First-principles data

| crystal | space group | expt. | theory | result |
|---|---|---|---|---|
| Cu2CsI3 | Cmcm | a = 10.505, b = 13.147, c = 6.072 Å (diffraction, on the paper's own axes) | HSE06+D3 | lattice constant a 10.249 Å; lattice constant b 12.795 Å; lattice constant c 5.991 Å |
| Hf2Au | I4/mmm | a = 3.231, c = 11.606 Å (X-ray powder diffraction) | HSEsol | lattice constant a 3.207 Å; lattice constant c 11.648 Å |
| K3NaSn3Se8 | P4/nbm | - | HSE06 | lattice constant a 8.289 Å; lattice constant c 13.801 Å |
| GdC2 | I4/mmm | a = 3.718, c = 6.275 Å (α, tetragonal CaC2 type) | PBE | lattice constant a 3.737 Å; lattice constant c 6.273 Å |
| cubic SrF2 | - | a = 5.8 Å (300 K) | PBE | lattice constant a 5.857 Å |
| RhSi | P21/c | a = 4.589, b = 4.573, c = 5.524 Å (powder, on the paper's own axes) | PBE+D3 | lattice constant a 4.571 Å; lattice constant b 4.576 Å; lattice constant c 5.513 Å; cell angle β 116.40 degrees |
| B2 AuSc | - | a = 3.37 Å (CsCl type, 298 K) | r2SCAN | lattice constant a 3.384 Å |
| pyrite-type OsS2 | Pa-3 | a = 5.63 Å (C2 (pyrite type), diffraction) | optB86b-vdW | lattice constant a 5.650 Å |